DFT results

1. AlGaInScO6 [R3], +3% biaxial strain parallel to (0001), zero out-of-plane strain: PET-OMAD-S (machine-learned potential) ΔE vs. the undeformed cell 27.42 meV/atom, half-trace of the in-plane stress tensor (compression negative) 13.16 GPa
2. ordered InTe0.5Se0.5, freestanding sheet: PBEsol+D3(BJ) (remark: doubtful) VBM depth below vacuum 5.18 eV
3. rock salt vanadium(III) nitride: PBEsol Hill-averaged Poisson ratio 0.285, longitudinal sound velocity v_l (polycrystalline) 9.502 km s⁻¹, v_t (polycrystal) 5.208 km s⁻¹, θ_D^el 848.2 K [experiment: Debye temperature 527 K (NaCl type, 298 K, diffraction, X-ray Debye-Waller factors); VN (Fm-3m): Poisson's ratio 0.256 (film, VRH average of measured elastic constants)]
4. L12 Pd3Fe [Pm-3m]: PBE average volume per atom 14.8 A^3/atom
5. ordered Ba0.5Sr0.5F2 [R-3m]: PBEsol unit cell dimension a 4.213 angstrom, c 20.60 angstrom, theoretical density 4.735 g/cm^3, average nearest-neighbor distance 2.527 angstrom
6. CoMnLa [Imma], -1.5% (001) biaxial strain: PBE DOS near E_F (about ±0.2 eV) 0.888 states/eV per atom, spin polarisation in the vicinity of the Fermi level -9.78 %, largest local magnetic moment (spin contribution) 2.782 Bohr magnetons, ΔE vs. the undeformed cell 2.273 meV/atom, half-trace of the in-plane stress tensor (compression negative) -1.317 GPa
7. Y2HgSe4 [P3m1], at 1.5 GPa: PBEsol average volume per atom 31.8 A^3/atom
8. Cu3Ag3Sb2 [Pmm2]: LDA average volume per atom 16.4 A^3/atom
9. Au5Sn [R32]: PBE E_f -0.05 eV/atom [experiment: formation enthalpy -34.8 kJ/mol (ζ′, hcp)]
10. GaAl2PAs2 [I-4m2], +3% biaxial strain in the (001) plane, other dimensions held: r2SCAN lowest ω_opt(Γ) (< 0 if imaginary) 96.89 cm-1
11. GeBiSb3Te7 [P3m1], +1% (0001) biaxial strain: rev-vdW-DF2 lattice strain perpendicular to the (0001) planes -1.085 %
12. rock salt columbium carbide: r2SCAN bulk modulus 313 GPa [experiment: bulk modulus 311 GPa (NaCl type)]
13. w-aluminium nitride, +3.6% (0001) biaxial strain: PET-MAD-S 1.6 (machine-learned potential) average volume per atom 10.9 A^3/atom [experiment: unstrained AlN (P63mc): volume 10.43 Å³/atom (diffraction)]
14. DyYN2 [P4/mmm]: PBEsol average volume per atom 14.2 A^3/atom
15. ordered Si0.5Sn0.5 [R3m], -1% (0001) biaxial strain: SCAN reciprocal of the direction-averaged inverse hole effective mass 0.135 m0
16. alpha-elemental tin [Fd-3m]: LAK average volume per atom 38.1 A^3/atom [experiment: volume 34.19 Å³/atom (diffraction)]
17. AgSbO3 [R-3], on the lattice of NaSbO3: mBJ calculated E_gap 1.14 eV [experiment: unstrained AgSbO3 (ilmenite, R-3): band gap 2.5 eV (ceramic, 300 K, spectroscopic ellipsometry)]
18. wurtzite InN [P63mc]: PBE (remark: doubtful) G_Hill 52.29 GPa, E_VRH 137.6 GPa, second-order elastic constant C11 200.8 GPa, second-order elastic constant C12 97.14 GPa, second-order elastic constant C13 77.77 GPa, second-order elastic constant C33 210.4 GPa [experiment: C12 104 GPa (298 K); InN (P63mc): C11 225 GPa (film, grazing-incidence inelastic x-ray scattering), C13 108 GPa (film, grazing-incidence inelastic x-ray scattering), C33 265 GPa (film, grazing-incidence inelastic x-ray scattering)]
19. NiRb2Te2 [Immm], under +1.5% shear between [100] and [010]: PET-MAD-S 1.6 (machine-learned potential) lowest ω_opt(Γ) (< 0 if imaginary) 43.84 cm-1
20. CuAu-ordered GaP0.5As0.5: GFN1-xTB (tight binding) ΔE relative to the R3m configuration -3.199 meV/atom
21. spinel Sn3N4 [Fd-3m]: LDA (remark: doubtful: it includes the strain energy of another functional's geometry) E_f -0.13 eV/atom
22. NiAs-type molybdenum mononitride, +1.5% (0001) biaxial strain: PBEsol lattice strain perpendicular to the (0001) planes -0.847 %
23. ordered Sc0.25Ga0.25Al0.5N [P4/mmm]: r2SCAN calculated E_g^dir 1.226 eV
24. matlockite-type SrFBr [P4/nmm]: PBEsol lowest ω_opt(Γ) (< 0 if imaginary) 90.93 cm-1, direction-averaged optical dielectric constant 3.329, zero-frequency electronic refractive index (directional average) 1.825, signed birefringence (n_ε − n_ω) -0.041 [experiment: refractive index 1.728 (powder, at 589 nm, in the basal plane, grain immersion in white light)]